First-principles data

Experiment gives unstrained GdTiGe (I4/mmm) a saturation moment per atom of 2.333 μB (polycrystal, 10 K, saturation magnetisation). According to r²SCAN, GdTiGe (I4/mmm) (-1% biaxial strain in the (001) plane) has a net magnetic moment of 2.99 μB per atom.
According to PBE, Ge4Ni4Sc3 (Immm) has a net magnetic moment of 0.00 μB per atom.
According to PBEsol, AgCo2Pd (P-6m2) (uniaxial [1-100] strain of +1.6%) has a net magnetic moment of 0.99 μB per atom.
According to PBE+D3(BJ), Hf2ZrVSe8 (P-3m1) (on the lattice of Hf2ZrVS8) has a net magnetic moment of 0.09 μB per atom.
According to PBE, AlCo (R-3m) (↑↓↑↓ spin stacking of (10-11) planes) has a net magnetic moment of 0.00 μB per atom.
According to LDA, Br2Fe (P-3m1) (fixed FeCl2 cell) has a net magnetic moment of 1.33 μB per atom.
According to revTPSS, TiSiGeNbO8 (I-4m2) has a net magnetic moment of 0.08 μB per atom.
At the PBE level, B2Ir3Mn2Pt3 (P4mm) shows a net magnetic moment of 0.98 μB per atom.
According to PBE+U, CuGa3Gd2 (P63/mmc) has a net magnetic moment of 2.52 μB per atom.
According to LDA, AsMnNa (P4/nmm) ((110) plane strained biaxially by -2.4%) has a net magnetic moment of 0.00 μB per atom.
At the WC level, CoCu3 (Cmmm) shows a net magnetic moment of 0.32 μB per atom.
At the PBEsol level, Ni2PdPt (C2/m) shows a net magnetic moment of 0.50 μB per atom.
At the WC level, AsEuISr (R3m) (+2.25% shear, axes [1-100] and [0001]) shows a net magnetic moment of 1.75 μB per atom.
At the PBE level, L12 Fe3Pd shows a net magnetic moment of 2.10 μB per atom.
According to PBE+U, Bi2O7SrV2 (R32) has a net magnetic moment of 0.00 μB per atom.
At the LDA level, MnFeNi6 (P4/mmm) (+2% uniaxial strain along [001]) shows a net magnetic moment of 1.14 μB per atom.
According to optB88-vdW, NbO6Pb2Ru (P4/mmm) (P = 1.5 GPa) has a net magnetic moment of 0.04 μB per atom.
According to LDA (VWN), Ba2NbO6Ru (P4/mmm) ((110) plane strained biaxially by +1.5%) has a net magnetic moment of 0.03 μB per atom.
At the PBE+U level, Mn3O6Se (R-3) shows a net magnetic moment of 1.30 μB per atom.
At the LDA+U level, Ba3MnO8V (R3m) shows a net magnetic moment of 0.15 μB per atom.
At the revPBE level, Heusler Ni2SnV (Fm-3m) shows a net magnetic moment of 0.30 μB per atom.
At the PBE level, Co2Ge3Pt4 (Amm2) ((001) in-plane biaxial strain of +1%, no out-of-plane cell relaxation) shows a net magnetic moment of 0.19 μB per atom.
According to revTPSS, B2 CoTi (remark: doubtful) has a net magnetic moment of 0.44 μB per atom.
At the PBE level, N2VZr (Pmm2) shows a net magnetic moment of 0.17 μB per atom.
At the PBEsol level, KCoO2 (Cmme) shows a net magnetic moment of 0.00 μB per atom.
According to PBE+D3(BJ), WReSSe3 (P3m1) (at 1 GPa) has a net magnetic moment of 0.00 μB per atom.
According to PBEsol, N3Ru4 (I4/mmm) (fixed Nb4N3 cell) has a net magnetic moment of 0.10 μB per atom.
When MnSi (P213) is measured, the saturation moment per atom is 0.2 μB (magnetization measurement). According to LDA, B20 MnSi (P213) has a net magnetic moment of 0.30 μB per atom.
According to PBEsol, Fe3Mn2 (Fmmm) (uniaxial [010] strain of +2.4%) has a net magnetic moment of 1.61 μB per atom.
According to PW91, Fe3MgSe4 (P-4m2) (ferromagnetic) has a net magnetic moment of 0.47 μB per atom.
At the revPBE level, CGaGeV (P3m1) (P = 1.5 GPa) (remark: doubtful) shows a net magnetic moment of 0.19 μB per atom.
At the PBEsol level, a two-dimensional crystal of MnTe shows a net magnetic moment of 0.71 μB per atom.